Crystal, Space group, System, Theory, Remark, Result, measured
LaNi4Pt, Cmmm, -, PBE, -, "electronic density of states near the Fermi level (within about 0.4 eV) 1.066 states/eV per atom; electron spin polarization in an energy window around EF -30.01 %; highest spin magnetic moment among all atomic sites 0.401 μB; energy of mixing ΔE_mix (reference states: LaNi5 and LaPt5, both in space group P6/mmm) -72.22 meV/atom", -
K3RbNi2O4, Amm2, -, r2SCAN, -, magnetic moment per atom 0.40 μ_B/atom, -
Ga3PAsSb, Cm, -, PBEsol, -, lowest optical-branch frequency at the BZ center (negative for an imaginary mode) 60.20 1/cm, -
KLaTi2O6, I-42m, -, LDA, doubtful: it includes the strain energy of another functional's geometry, E_f -3.38 eV per atom, -
bcc Fe, Im-3m, "(001) surface, 12.5 Å film", SevenNet-l3i5 (machine-learned potential), -, specific surface energy 2.36 J/m^2, Fe (Im-3m): mean surface energy 2.1 J/m² (generally measured just below the melting point)
Ga2NAs, P3m1, "(11-20) surface, 7.1 Å film", PBEsol, -, specific surface energy 0.13 J/m^2, -
GaAlP2, R3m, "(11-20) surface, 3.9 Å film", PBE, doubtful: it includes the strain energy of another functional's geometry, specific surface energy 0.67 J/m^2, -
Ta3NbS8, -, "substitutional Se on the S site (next to 1 Nb and 2 Ta) in a sheet, 1 in 24", r2SCAN, -, E_vac − EF 6.05 eV, -
white tin (tin), -, "(100) surface, 14.5 Å film", PET-OMat-S (machine-learned potential), -, specific surface energy 0.37 J/m^2, "Sn (I41/amd): mean surface energy 0.673 J/m² (at melting point, in vacuum, zero creep)"
Sb6Se2Te7, C2/m, "neutral Sb interstitial, 30-atom cell, from the pure elements", r²SCAN+D4, doubtful: it includes the strain energy of another functional's geometry, E_form 1.80 eV, -
Mo4S5Se3, Pm, "neutral interstitial H atom, 24-atom cell", PBE+D3(BJ), -, computed largest Eg near the Fermi energy 0.436 eV; computed energy of the lowest unoccupied state relative to the highest occupied state 0.000 eV, -
W4Se7Te, P3m1, "neutral W vacancy (site 1 of 4), 36-atom cell, from the pure elements", r²SCAN+rVV10, -, E_form 3.45 eV, -
Al2PAs, R3m, "(11-20) surface, 3.9 Å film", LDA, -, computed band gap 2.02 eV, -
GaB4N5, R3m, "substitutional C on the N site (site 1 of 5), 6.67% C", HSE06, "doubtful: the moment doesn't fit the electron count, so bands are partly filled on this k-mesh", computed largest Eg near the Fermi energy 1.768 eV; computed energy of the lowest unoccupied state relative to the highest occupied state 0.000 eV; net spin magnetisation per cell 0.556 μB; highest spin magnetic moment among all atomic sites 0.157 μB, -
gallium(II) sulfide, P-6m2, -, r²SCAN+D3(BJ), -, cell volume per atom 21.4 Å3/atom, GaS (P63/mmc): volume 21.57 Å³/atom (diffraction)
magnesium tantalate, Amm2, -, PBEsol, -, static dielectric constant 6.2, "MgTa2O6 (P42/mnm): static permittivity 28 (powder, microwave dielectric measurement)"
orthorhombic chromium monoboride, -, -, PBEsol, -, E_f -0.57 eV per atom, formation enthalpy -75.4 kJ/mol (orthorhombic)
indium, -, "slab model of the (001) surface, about 9 Å thick, with Al for the outermost In", PBE, -, computed band gap 0.00 eV, -
CaZrAl2Pb2, I4mm, "(100) surface, 4.3 Å film", PET-MAD-S 1.6 (machine-learned potential), -, specific surface energy 0.86 J/m^2, -
CoNi2Cu2, I4/mmm, "(110) surface, 3.5 Å film", PBEsol, -, E_vac − EF 4.93 eV, -
hcp hafnium, P63/mmc, "(11-20) surface, 6.4 Å film", PBE, doubtful, electronic density of states near the Fermi level (within about 0.2 eV) 0.944 states/eV per atom, -
orthorhombic lithium indium selenide, -, "neutral In vacancy, 32-atom cell", PBE, -, average outward breathing displacement of the defect's nearest neighbours -0.451 angstrom; maximum change in position of a host atom 0.995 angstrom, -
HgZnSTe, R3m, "substitutional Cl on the S site (next to 4 Hg), 1 in 8", PBE, -, computed energy of the lowest unoccupied state relative to the highest occupied state 0.000 eV, -
WSBr, F-43m, -, PET-OMat-S (machine-learned potential), -, lowest optical-branch frequency at the BZ center (negative for an imaginary mode) 90.51 1/cm, -